First-principles data

YCo3Cu2 [P6/mmm] | DFT-r2SCAN | formation energy from the elements: -0.1 eV atom⁻¹
TlIrO3 [R-3] | r2SCAN+rVV10 | formation energy from the elements: -0.8 eV atom⁻¹
Mg3Au [P63cm] | DFT-r2SCAN | formation energy from the elements: -0.4 eV atom⁻¹
V6Si5 [Ibam] | DFT-r2SCAN | formation energy from the elements: -0.6 eV atom⁻¹; vs expt.: formation enthalpy -557 kJ/mol (give or take 0.021)
Mg5Al2 [C2/m] | DFT-r2SCAN | formation energy from the elements: 0.0 eV atom⁻¹
ZrMn2BC [Cmcm] | DFT-r2SCAN | formation energy from the elements: -0.5 eV atom⁻¹
Ti4AuGaN2 [P-6m2] | DFT-r2SCAN | formation energy from the elements: -1.3 eV atom⁻¹
CsK2HgBr5 [Immm] | r2SCAN+rVV10 | formation energy from the elements: -1.5 eV atom⁻¹
CaTi4Se8 [R-3m] | DFT-r2SCAN | formation energy from the elements: -1.5 eV atom⁻¹
Sr4Sn4O11 [Pm] | DFT-r2SCAN | formation energy from the elements: -2.4 eV atom⁻¹
Co3NiPt4 [I4/mmm] | DFT-r2SCAN | formation energy from the elements: -0.1 eV atom⁻¹
BaAg2ZrF8 [P2/m] | DFT-r2SCAN | formation energy from the elements: -3.1 eV atom⁻¹